TiNb in Pm-3m, no. 221 / MS2 / volume: 17.2 Å³/atom
K3F2Cl in Immm, no. 71 / DFT (r2SCAN) / volume: 23.8 Å³/atom
CsLuRuH6 in F-43m / vdW-DF2 / volume: 13.5 Å³/atom
RuNiGaMg in Pmmm / optB86b-vdW / volume: 13.4 Å³/atom
RbCl2F in P4/mmm, no. 123, uniaxially strained by +1% along [100] / hybrid DFT (HSE06) / volume: 28.1 Å³/atom
wurtzite magnesium telluride, external pressure of 4 GPa / DFT (PBEsol) / volume: 30.5 Å³/atom; vs lab value: MgTe (P63mc) at ambient pressure: volume = 33.00 Å³/atom (diffraction)
BaMgSbF in P4/nmm, no. 129 / rev-vdW-DF2 / volume: 26.7 Å³/atom
platinum in P6_3/mmc, no. 194 / DFT (r2SCAN) / volume: 15.4 Å³/atom; vs lab value: Pt (Fm-3m): volume = 15.09 Å³/atom (diffraction)
α-beryllium sulphate / DFT (PBEsol) / volume: 11.8 Å³/atom; vs lab value: volume = 11.59 Å³/atom (diffraction)
Co4AsP3SeS3 in R3, no. 146 / hybrid DFT (HSE06) / volume: 13.7 Å³/atom
CdPbTeO6 in P312, no. 149 / r2SCAN0 / volume: 13.2 Å³/atom
Fr2NaAlF6 in Fm-3m, no. 225 / PET-MAD-S 1.6 (machine-learned potential) / volume: 17.6 Å³/atom
ordered Cd0.8Hg0.2Te in R3m, no. 160, external pressure of 8 GPa / PET-OMat-S (machine-learned potential) / volume: 31.2 Å³/atom
LaYRhPd in Amm2, no. 38 / PET-OMat-S (machine-learned potential) / volume: 23.3 Å³/atom
ordered Hg0.5Cd0.5Se in Cm, no. 8 / hybrid DFT (HSE06) / volume: 29.2 Å³/atom
Lu2MnNi3Ge4 in C222, no. 21 / SevenNet-0 (machine-learned potential) / volume: 15.9 Å³/atom
orthorhombic tin monoselenide in Pnma, no. 62, uniaxially strained by +1.6% along [100] / rVV10 / volume: 29.2 Å³/atom; vs lab value: unstrained SnSe (Fm-3m): volume = 27.27 Å³/atom (diffraction)
B2S2O9 in C2, no. 5 / HSE06+D3(BJ) / volume: 10.7 Å³/atom
TiCrRu5Ir in Amm2, no. 38, external pressure of 16 GPa / hybrid DFT (HSE06) / volume: 12.8 Å³/atom
Cd3Zn3S2Te4 in Cm, no. 8 / r2SCAN+D3(BJ) / volume: 28.0 Å³/atom
Y6AlCr2N3 in C2/m, no. 12 / PET-OMat-S (machine-learned potential) (remark: not the ground state) / volume: 20.0 Å³/atom
Ti3Si3Mo2Ru4 in I4/mmm, no. 139 / SevenNet-0 (machine-learned potential) / volume: 13.9 Å³/atom
zinc silicon arsenide in R3m, no. 160, (11-20) plane strained biaxially by +2% / hybrid DFT (HSE06) / volume: 22.6 Å³/atom
Al2Se2Te in I41md, at 8 GPa / PET-OMat-S (machine-learned potential) / volume: 23.7 Å³/atom
RuAsTe in P2_1/c, no. 14 / DFT (r2SCAN) / volume: 19.9 Å³/atom
Pb3Sn2S4Se in R3m, no. 160, (0001) plane strained biaxially by -1.6% / DFT-LDA / volume: 24.0 Å³/atom
MgCdSnS3 in P3m1, no. 156 / DFT (r2SCAN) / volume: 20.9 Å³/atom
Zr5In3 in Cmmm, no. 65 / hybrid DFT (HSE06) / volume: 22.2 Å³/atom
L12 Pt3Sn / DFT-LDA / volume: 15.8 Å³/atom; vs lab value: volume = 16.00 Å³/atom (diffraction)
MgAl2SiO6 in R-3, no. 148 / DFT (PBEsol) / volume: 9.0 Å³/atom
Hg3Zn2Al in Cmmm, no. 65 / DFT (r2SCAN) / volume: 19.8 Å³/atom
La4CuAu2Ge in Pmm2, no. 25 / DFT (PBEsol) / volume: 25.9 Å³/atom